Calculated properties

EuSi3 (No. 123) | DFT-r2SCAN | enthalpy of formation 0.0 eV/atom
Zn3Cd3STe5 (No. 156) | PET-OMat-S+D3(BJ) (machine-learned potential) | enthalpy of formation -0.4 eV/atom
Ga2InP2As (No. 8) | PET-MAD-S 1.6 (machine-learned potential) | enthalpy of formation -0.4 eV/atom
AlGaNSb (No. 156) | DFT-PBE | enthalpy of formation -0.3 eV/atom
SnAgCoSb (No. 31) | DFT-PBEsol (remark: doubtful: it includes the strain energy of another functional's geometry) | enthalpy of formation 0.1 eV/atom
Ga2AgZr6 (No. 189) | revPBE (remark: doubtful: it includes the strain energy of another functional's geometry) | enthalpy of formation -0.3 eV/atom
HfNbN2 (P4/mmm) | DFT (LDA) | enthalpy of formation -1.8 eV/atom
WTiSi2 (Pmc21) | DFT-PBEsol (remark: doubtful: it includes the strain energy of another functional's geometry) | enthalpy of formation -0.4 eV/atom
TiRuO3 (R-3) | SevenNet-l3i5 (machine-learned potential) (remark: doubtful: it relaxed to a cell whose proportions differ from the given one's by over 8%) | enthalpy of formation -1.9 eV/atom
SnCuO2, 2D form | DFT (LDA) | enthalpy of formation -0.9 eV/atom
MgAl2HfO6 (P-3m1) | DFT-r2SCAN | enthalpy of formation -3.2 eV/atom
ReSTe (No. 160) | r²SCAN+rVV10 (remark: doubtful: it includes the strain energy of another functional's geometry) | enthalpy of formation -0.1 eV/atom
Zn6TiSrGe3 (No. 174) | BLYP | enthalpy of formation -0.2 eV/atom
Sn2VSe6 (No. 164) | rev-vdW-DF2 | enthalpy of formation -0.4 eV/atom
Pd2Si (No. 139) | DFT-r2SCAN | enthalpy of formation -0.6 eV/atom; vs experimental value: Pd2Si (P-62m): formation enthalpy -240.2 kJ/mol
TaScH2 (No. 47) | PET-MAD-S 1.6 (machine-learned potential) | enthalpy of formation -0.3 eV/atom
AlGa3InN5 (No. 1), P1 atomic arrangement with 60% mixed pairs | DFT (LDA) (remark: doubtful: it includes the strain energy of another functional's geometry) | enthalpy of formation -1.0 eV/atom
Hg4SSe3 (No. 8) | DFT-PBEsol | enthalpy of formation -0.2 eV/atom
Ta3VC4 (C2/m) | DFT-PBE | enthalpy of formation -0.6 eV/atom
Hg4SeTe2S (No. 1) | PET-OMAD-S+D3(BJ) (machine-learned potential) | enthalpy of formation -0.1 eV/atom
NiP2 (No. 58) | revPBE | enthalpy of formation -0.3 eV/atom; vs experimental value: NiP2 (C2/c): formation enthalpy -40 kcal/mol (298 K)
Cd4SeTe3 (No. 115) | rSCAN (remark: doubtful: it includes the strain energy of another functional's geometry) | enthalpy of formation -0.6 eV/atom
TaNb4N5 (P-6m2) | MACE-MPA-0 (machine-learned potential) | enthalpy of formation -1.1 eV/atom
Ni4Pt2RuCo (No. 47) | DFT-PBEsol (remark: doubtful: it includes the strain energy of another functional's geometry) | enthalpy of formation 0.0 eV/atom
β-Si3N4, initial space group P63/m | PBE+D3 (remark: doubtful: it includes the strain energy of another functional's geometry) | enthalpy of formation -1.2 eV/atom; vs experimental value: formation enthalpy -828 kJ/mol (powder, 298.15 K, fluorine combustion calorimetry)
NbTa2Si3C6 (No. 156) | PET-OMAD-S (machine-learned potential) | enthalpy of formation 0.0 eV/atom
MoRu2CN2 (No. 156) | DFT-PBE (remark: doubtful: it includes the strain energy of another functional's geometry) | enthalpy of formation 0.4 eV/atom
GaAl5N3As3 (P3m1) | DFT-r2SCAN | enthalpy of formation -0.6 eV/atom
Al2Mn5B2C (No. 166) | DFT-PBE | enthalpy of formation -0.2 eV/atom
Li4AgCuBi2 (R3m) | PBE+D3(BJ) (remark: doubtful: it includes the strain energy of another functional's geometry) | enthalpy of formation -0.3 eV/atom
Ni4Pt2PdMn (No. 25) | DFT-PBE | enthalpy of formation -0.1 eV/atom
Sn2ZnNi (No. 164) | DFT-PBEsol | enthalpy of formation -0.2 eV/atom